DFT results

Measurements on MoB2 (P6/mmm) find a bulk modulus of 317 GPa (powder, synchrotron XRD in a diamond anvil cell to 32.1 GPa). We ran PET-MAD-S 1.6 (machine-learned potential) on AlB2-type MoB2 and found that its B_0 is 219 GPa. Measurements on Ga2HgS4 (I-4) find a bulk modulus of 48.4 GPa (powder, high-pressure XRD in methanol-ethanol). We ran PET-OMat-S (machine-learned potential) on defect chalcopyrite Ga2HgS4 and found that its B_0 is 37 GPa. We ran PET-MAD-S 1.6 (machine-learned potential) on PdTiSi2 [Pmn21, #31] and found that its B_0 is 139 GPa. We ran SevenNet-l3i5 (machine-learned potential) on Li6CSe [R-3m, #166] and found that its B_0 is 55 GPa.